Computed values

Q: What does GGA-PBE give for In_Pb in PbSn in R-3m (1 in 16) (remark: doubtful: it includes the strain energy of another functional's geometry)?
A: The substitution energy E_sub is -0.1 eV.

Task: estimate the GGA-PBE result for ordered Sn0.5Ge0.5Te in Cm.
Answer: heat of formation -0.2 eV per atom

Q: What does HSEsol give for Bi_Ga^0 in BiGaO3 in R3c (30-atom cell)?
A: The calculated max. energy gap near EF is 3.356 eV and the calculated energy of the lowest unoccupied state relative to the highest occupied state is 3.356 eV.

Q: What does PBE+D3(BJ) give for CuPt-ordered InAlP2 in R3m?
A: The V/N is 23 Å³/atom.

Q: What does GGA-PBE give for the (001) surface of TaNO in C2/m (6.4 Å film)?
A: The calculated Eg^dir is 2.045 eV.
Measurements on bulk TaNO (C2/m) find a smallest direct gap of 2.59 eV (powder, optical).

Task: estimate the PBE+D3 result for Cd_Ga (site 4 of 4) in ordered GaSe0.75S0.25 in P3m1 (1 in 16) (remark: doubtful).
Answer: total magnetic moment per cell 0.199 μ_B and maximum local spin moment 0.039 μ_B

Task: estimate the r²SCAN result for Ti3SiO8 in Immm.
Answer: hole effective mass mh* harmonically averaged over directions 1.832 m0 and energy of mixing ΔE_mix (reference states: TiO2 and SiO2, both in space group P42/mnm) 47.77 meV per atom

Task: estimate the EAM (force field) result for W2Mo5 in R-3m.
Answer: bulk modulus 296 GPa

Task: estimate the HSE result for a (11-20) slab of ordered AlAs0.5Sb0.5 in R3m (10.5 Å film).
Answer: CBM depth below vacuum 4.3 eV

Q: What does GGA-PBEsol give for Hf_Zr in ZrSiS in P4/nmm (under -2.4% of biaxial strain in the (001) plane, 1 in 8)?
A: The lattice constant a is 3.438 Å, the cell parameter along the c axis is 8.163 Å, the average distance from the dopant site to its 9 nearest neighbors is 2.699 Å and the ΔV_atom/V_atom is -0.239 %.

Q: What does SCAN give for ordered Ga0.5Al1.5NAs in R3m?
A: The N(E) within ~0.4 eV of EF is 0.147 states/eV per atom.

Task: estimate the r²SCAN result for a neutral In-on-As antisite (next to 3 Al and 1 In) in In3GaAlAs5 in Cm (30-atom cell, from the pure elements) (remark: doubtful).
Answer: defect formation enthalpy ΔHf 3.0 eV

Task: estimate the WC result for a (110) slab of MnFeNi2 in Pmmm (8.3 Å film).
Answer: workfunction 4.7 eV

Task: estimate the PET-OMat-S (machine-learned potential) result for the (10-10) surface of wurtzite CdSe in P63mc (11.4 Å film).
Answer: surface energy σ 0.2 J/m^2

Task: estimate the GFN1-xTB (tight binding) result for Ge3CSi6 in Cm.
Answer: V/N 20 Å³/atom

Task: estimate the GGA-PBEsol result for P_S (site 4 of 5) in a sheet of W2MoS5Se (1 in 15) (remark: doubtful: the moment doesn't fit the electron count, so bands are partly filled on this k-mesh).
Answer: total magnetic moment per cell 0.693 μ_B and maximum local spin moment 0.083 μ_B